Computed values

PBE+D3(BJ) gives PbHgTe2 (R3m) (remark: doubtful: the gap is so narrow that the bands may be inverted) an electron band mass of 0.25 m_e.

In the lab, Fe4N (Pm-3m) shows a formation enthalpy of -2.55 kcal/mol, or -0.0221 eV/atom (298 K). BLYP predicts that gamma′-tetrairon nitride has a ΔH_f of -0.01 eV/atom.

PET-OMat-S (machine-learned potential) predicts that BaCF2O3Zn (P63/m) (-3% biaxial strain in the (10-10) plane) has an energy difference ΔE with respect to the unstrained lattice of 6.854 meV per atom and a mean in-plane stress σ_∥ (positive = tensile) of -2.899 GPa.

PET-MAD-S 1.6 (machine-learned potential) predicts that Si4TiW2Zr (Pmm2) (remark: doubtful: it relaxed to a cell whose proportions differ from the given one's by over 8%) has a K_0 of 142 GPa.

LDA gives Cd2O8Sn3 (C2/m) an electron band mass of 0.20 m_e.

Measurements on In0.25Ga0.75N (alloy, P63mc) find a band gap of 2.55 eV (film, 105 nm, 295 K, optical transmission). HSE06@PBE gives ordered In0.25Ga0.75N (P3m1) a calculated electronic band gap of 1.80 eV.

PBE gives Rb2PdCl6 (rubidium hexachloropalladate) (Fm-3m) (on the lattice of Cs2PdCl6) (remark: doubtful) a m_h* (harmonic average over directions) of 2.447 m_e.

LDA gives Ba3F2In2O5 (I4/mmm) (remark: doubtful: it includes the strain energy of another functional's geometry) a ΔH_f of -2.85 eV/atom.

MS2 gives AlAs5Ga6P2 (Cm) an electron band mass of 0.08 m_e.

GFN1-xTB (tight binding) gives ordered Sn0.2Ge0.8 (R3m) (+2.4% biaxial strain in the (010) plane, other dimensions held) an energy difference ΔE with respect to the unstrained lattice of 13.28 meV per atom and a mean in-plane stress σ_∥ (positive = tensile) of 3.219 GPa.

LDA predicts that ordered CdS0.5Se0.5 (P4/nmm) (remark: doubtful: it includes the strain energy of another functional's geometry) has a ΔH_f of -0.51 eV/atom.

PBE+D3(BJ) gives BiSbTe3 (Pmc21) a ΔH_f of -0.13 eV/atom.